{"compound": "Sr₂Zr₂N₅", "space_group": "P4/mmm, No. 123", "method": "LDA", "elastic constant C33 [GPa]": 157.1, "elastic constant C44 [GPa]": 52.24, "Poisson's ratio (Hill average)": 0.365, "longitudinal speed of sound in a polycrystal [km/s]": 5.931, "transverse speed of sound in a polycrystal [km/s]": 2.739, "elastic Debye temperature [K]": 367.0}
{"compound": "MnTe", "space_group": "P4₂/mnm, No. 136", "experiment": "MnTe (P63/mmc): volume = 25.08 Å³/atom (diffraction)", "method": "PET-OMat-S (machine-learned potential)", "remark": "not the ground state", "volume [Å³/atom]": 33.8}
{"compound": "CuFeCl₃I", "space_group": "P1, No. 1", "method": "PBEsol", "remark": "not the ground state", "largest spin moment on one atom [μB]": 3.538}
{"compound": "Fe₄Ni₃Mn", "space_group": "Pmmm, No. 47", "method": "r2SCAN", "remark": "doubtful", "bulk modulus [GPa]": 164}
{"compound": "BaPdGa", "space_group": "P21/c", "method": "r²SCAN+SOC", "computed band gap [eV]": 0.00}
{"compound": "Li2BaGeSTeSe2", "space_group": "Cm", "method": "r2SCAN", "volume [Å³/atom]": 26.7}
{"compound": "V₆NiBi₂", "space_group": "P6̄2m, No. 189", "method": "r2SCAN", "energy of formation [eV/atom]": 0.25}
{"compound": "Fe5Sn", "space_group": "C2/m", "system": "spins ferromagnetic", "method": "r2SCAN", "density of states within about 0.2 eV of the Fermi level [states/eV per atom]": 0.454, "spin polarisation near the Fermi level [%]": -26.57, "largest spin moment on one atom [μB]": 2.754}